At the DFT-HSE06 level, Bi<sub>2</sub>O<sub>7</sub>Se in P2<sub>1</sub>/c shows a calculated band gap E<sub>g</sub> of 2.0 eV.

At the DFT-HSE06 level, CaSiN<sub>2</sub> (calcium silicon nitride) in Pbca shows a calculated band gap E<sub>g</sub> of 4.8 eV. Experimentally, it has an optical gap of 4.5 eV (at an unstated temperature, by diffuse reflectance).

According to DFT-PBEsol, PbTa<sub>2</sub>Ti<sub>4</sub>C<sub>4</sub>Sb<sub>3</sub> in P-3m1 has a calculated band gap E<sub>g</sub> of 0.0 eV.

At the DFT-r2SCAN level, Al<sub>2</sub>BeCa<sub>2</sub>Si<sub>3</sub> in P3m1 shows a calculated band gap E<sub>g</sub> of 0.0 eV.

According to DFT-r2SCAN, Rh<sub>2</sub>LiO<sub>4</sub> in Fd-3m has a calculated band gap E<sub>g</sub> of 0.0 eV.

At the DFT-r2SCAN level, Ir<sub>4</sub>Ca<sub>3</sub>Ge<sub>13</sub> in Pm-3n shows a calculated band gap E<sub>g</sub> of 0.0 eV. In experiments on it, the band gap is 0 eV (Pr3Rh4Sn13 type, cP40, a metal, no gap).

At the DFT-HSE06 level, HfGa<sub>2</sub>Ba<sub>4</sub>TeO<sub>12</sub> in C2/m shows a calculated band gap E<sub>g</sub> of 2.9 eV.

According to r2SCAN+U, Sn<sub>3</sub>Ti<sub>4</sub>FeO<sub>16</sub> in C2/m has a calculated band gap E<sub>g</sub> of 0.6 eV.